First-principles data

[SevenNet-0 (machine-learned potential)] NiAs-type vanadium monophosphide, (10-10) slab, 8.0 Å film: surface energy = 1.38 J m⁻²
[DFT-PBE] zinc monosulfide (R3m), (11-20) slab, 3.8 Å film: valence band maximum below the vacuum level = 6.22 eV; vs measured: ZnS (phase not stated): ionisation energy 7.6 eV
[DFT-PBEsol] CsTiICl2 (P4/mmm): mean density of states in a window of roughly ±0.4 eV centred on EF = 0.619 states/eV per atom, electron spin polarization in an energy window around EF = 98.15 %, largest on-site spin moment = 1.365 μB
[DFT-PBEsol] Sc2TiSiO7 (Cm): softest optical mode frequency at q = 0 (negative if unstable) = 139.7 cm⁻¹
[DFT-PBE] CaLi2 (I4/mmm), (100) slab, 5.7 Å film (remark: doubtful: it includes the strain energy of another functional's geometry): surface energy = 0.52 J m⁻²
[DFT-PBEsol] Ba3SrBi2 (Immm), (100) slab, 5.3 Å film: valence band maximum below the vacuum level = 0.92 eV
[DFT-r2SCAN] TiVO4 (I-4m2): net magnetic moment μ = 0.17 μ_B/atom
[PBE0@PBE] stannic sulfide (Fd-3m), (001) slab, 10.6 Å film: computed Eg = 2.48 eV; vs measured: bulk SnS2 (hexagonal, P-3m1): band gap 2.3 eV
[PBE+D3(BJ)] Al2SeS (P-3m1), two-dimensional (2D) nanosheet, 2 layers: cleavage energy = 0.27 J m⁻²
[PBE+D3(BJ)] CdZnCl4 (P2/m): enthalpy of formation = -1.18 eV per atom
[DFT (LDA)] bct indium metal, (001) slab, 13.6 Å film (remark: doubtful): workfunction = 4.20 eV; vs measured: In (I4/mmm): work function 4 eV
[r2SCAN+D4] Al5GaN6 (P31m) (remark: doubtful: it includes the strain energy of another functional's geometry): enthalpy of formation = -1.58 eV per atom
[MACE-MPA-0 (machine-learned potential)] MgSnCS (R3m), (11-20) slab, 5.7 Å film: surface energy = -0.21 J m⁻²
[SevenNet-l3i5+D3(BJ) (machine-learned potential)] Ga6TeSe5 (Cm) (remark: without LO-TO splitting): highest phonon wavenumber at q = 0 (without LO–TO splitting) = 277 cm⁻¹
[DFT-PBEsol] cobalt metal (Fm-3m), (001) slab, 5.2 Å film: mean nearest-neighbor separation = 2.427 Å, slab thickness d between the centres of the outermost atoms = 3.398 Å, minimum distance between any two atoms = 2.427 Å
[DFT-PBE] Mg3Au (P63/mmc): cell parameter a = 4.712 Å, lattice parameter c = 8.511 Å, density = 5.476 g cm⁻³, mean nearest-neighbor separation = 2.752 Å, minimum distance between any two atoms = 2.721 Å; vs measured: a = 4.63, c = 8.44 Å (DO_18)
[DFT-PBEsol] rocksalt indium monophosphide (Fm-3m), (001) slab, 10.9 Å film: surface energy = 0.43 J m⁻²; vs measured: InP (F-43m): surface energy 0.86 J/m² ((110) face, fracture surface energy)
[DFT-r2SCAN] willemite-II trisilicon tetranitride: average volume per atom = 9.6 Å³/atom; vs measured: Si3N4 (P63/m): volume 10.40 Å³/atom (295 K, diffraction)
[r2SCAN+D3(BJ)-ATM] Li2PNO2 (Cmc21), point defect V(N)^0, 48-atom cell: net spin magnetic moment per cell = 1 μB, largest on-site spin moment = 0.081 μB
[r2SCAN+D3(BJ)-ATM] LaSiGeTaO8 (I-4m2): enthalpy of formation = -2.82 eV per atom
[DFT-r2SCAN] ScZnSi (P-6m2), point defect H(i)^0, 36-atom cell: mean density of states in a window of roughly ±0.4 eV centred on EF = 0.383 states/eV per atom
[rev-vdW-DF2] NbTi (Cmmm), (100) slab, 4.8 Å film: mean density of states in a window of roughly ±0.2 eV centred on EF = 1.501 states/eV per atom
[DFT-PBEsol] HfSeTe, point defect I(Te) in a sheet, 25% I (remark: doubtful): workfunction = 4.44 eV
[DFT-PBE] TaNbN2 (P-6m2): enthalpy of formation = -1.16 eV per atom